Computed values

According to rev-vdW-DF2, rhombohedral WTi4C5 (space group R-3m) (-1% [0001] uniaxial strain) has a density of states within about 0.2 eV of the Fermi level of 0.256 states/eV per atom.
At the revPBE level, monoclinic NiPtTi2Si4 (space group Pm) (remark: doubtful: it includes the strain energy of another functional's geometry) shows a formation energy of -0.45 eV per atom.
At the r2SCAN level, Sn4SSe7 (space group C2) shows an electron effective mass of 0.28 electron masses.
According to PBEsol, Ag3Pt (space group Pm-3m) (+0.75% biaxial strain in the (001) plane) has a density of states within about 0.2 eV of the Fermi level of 0.297 states/eV per atom, a mean Fermi velocity of 8.253 10⁵ m/s, an energy relative to the unstrained cell of 0.336 meV/atom and a mean in-plane stress, positive in tension of 0.627 GPa.
At the PET-OMat-S (machine-learned potential) level, tetragonal InPd6Fe (space group P4/mmm) shows a formation energy of -0.27 eV per atom.
According to PET-OMAD-S (machine-learned potential), trigonal NaGe2 (space group P-3m1) has a shear modulus (Hill average) of 15.37 GPa, a Young's modulus (Hill average) of 39.67 GPa, an elastic constant C11 of 85.33 GPa, an elastic constant C12 of 32.68 GPa, an elastic constant C13 of 16.30 GPa and an elastic constant C33 of 29.32 GPa.
As measured, Sn4Au (Ccce) has a = 6.516 Å (298 K, Bond X-ray diffractometry, on the paper's own axes). As measured, Sn4Au (η, PtSn4 type, Aea2) has a density of 9.2 g/cm³. According to PBE, η-Sn4Au (space group Ccce) has a density of 8.464 g/cm³, a mean distance to the nearest neighbour of 2.914 Å, a lattice constant a of 6.611 Å, a lattice constant b of 11.97 Å, a lattice constant c of 6.659 Å and a mean distance from the Au site to its 8 nearest neighbours of 2.924 Å.
At the PBEsol level, monoclinic InSc4YN6 (space group C2/m) shows a formation energy of -1.64 eV per atom.
According to HSE06@PBE, orthorhombic Li3SiC2 (space group Imm2) has a calculated band gap of 1.82 eV.
At the PBE level, monoclinic Y5LaO9 (space group Cm) (+1.6% biaxial strain parallel to (001), zero out-of-plane strain) shows an electron effective mass of 1.14 electron masses.
At the PBEsol level, zinc-blende carborundum (+4.5% biaxial strain parallel to (001), zero out-of-plane strain) shows a mean distance to the nearest neighbour of 1.945 Å, a shortest distance from Si to its first shell of neighbours of 1.945 Å and a longest distance from Si to its first shell of neighbours of 1.945 Å.
According to PBE, rhombohedral ordered Ta0.5Nb0.5C (space group R-3m) ((0001) in-plane biaxial strain of +3%) has a volume of 11.7 Å³ per atom.
In experiments on unstrained As (black arsenic, Cmce), the band gap is 0.3 eV (direct, bulk). According to LDA (VWN), orthorhombic arsenic (+1.5% [001] uniaxial strain) has a calculated band gap of 0.00 eV.
At the PBE level, orthorhombic Zr2PbBaO6 (space group Pmm2) (-1.6% [001] uniaxial strain) shows an electron effective mass of 0.70 electron masses.
According to LDA, LaScNb2O8 (space group C2) has an electron effective mass of 1.35 electron masses.
According to r2SCAN+D3(BJ), hexagonal ReWS2Se2 (space group P-6m2) ((0001) in-plane biaxial strain of +0.75%) has a lattice constant a of 3.212 Å, a lattice constant c of 12.75 Å, a density of 8.630 g/cm³, a mean distance to the nearest neighbour of 2.468 Å, a shortest distance from W to its first shell of neighbours of 2.417 Å and a longest distance from W to its first shell of neighbours of 2.417 Å.